Simulation summary

LiAgIn2Se4 (Aem2) was studied in SevenNet-0 (machine-learned potential), where its G_Hill equals 9.24 GPa, its isotropic Young's modulus in the Voigt–Reuss–Hill (VRH) scheme equals 25.30 GPa, its max. Γ phonon freq. (computed cell) equals 323.8 cm⁻¹, its relative energy vs. I4̄ ordering equals 32.22 meV atom⁻¹, its Voigt-Reuss-Hill Poisson ratio ν_VRH equals 0.368 and its polycrystalline longitudinal sound velocity equals 3.023 km s⁻¹.

Within GGA-PBEsol, Mo₅VSi₂ (P4̄m2) is found to have a heat of formation of -0.43 eV per atom.

InBa₂ (P6̄2m) was studied in HSE12, where its V/N equals 46.9 Å³ per atom.

zircon-type bismuth vanadate (under uniaxial strain of +1.5% in the [001] direction) was studied in PET-OMAD-S+D3(BJ) (machine-learned potential), where its V/N equals 14.0 Å³ per atom. When unstrained BiVO4 (I41/amd) is measured, the volume is 14.63 Å³/atom (diffraction).

Zn₃MgSe₃Te (R3m) was studied in HSE, where its calculated lowest direct band-gap energy E_dir equals 1.669 eV.

InScAu₂S₄ (P222₁) was studied in sX-LDA, where its calculated lowest direct band-gap energy E_dir equals 2.125 eV.

ScSF (Pmmn) was studied in TASK (remark: doubtful), where its harmonic mean of the directional hole effective masses equals 0.658 m_e.

Within r²SCAN, Al₂In₃NSb₄ (C2) is found to have a median ħω of optical transitions of 3.071 eV.

Within r²SCAN, Zr₃MnO (Cmcm) is found to have a V/N of 16.1 Å³ per atom.

AgPt₂ (Cmcm) was studied in rSCAN (remark: doubtful: it includes the strain energy of another functional's geometry), where its relative energy vs. I4/mmm ordering equals 11.51 meV atom⁻¹.

Ca4ZnO5 (I4) (+1% biaxial strain in the (001) plane) was studied in MACE-MPA-0 (machine-learned potential), where its elastic strain energy equals 1.810 meV atom⁻¹ and its ⟨σ∥⟩ (tension positive) equals 2.109 GPa.

Within DFT-LDA, HfFe4Zr (F-43m) (+2% uniaxial strain along [001]) is found to have a D(E) averaged from about 0.2 eV below to about 0.2 eV above EF of 1.373 states/eV per atom, a spin polarization around the Fermi energy of -18.20 %, a highest spin moment of any atom of 1.272 Bohr magnetons, a MAE (positive for easy axis) of 0.034 meV atom⁻¹, a volumetric magnetocrystalline anisotropy Kmc (positive for easy axis, negative for easy plane) of 0.414 MJ/m³ and an element-resolved orbital moment for the most magnetic element of 0.063 Bohr magnetons.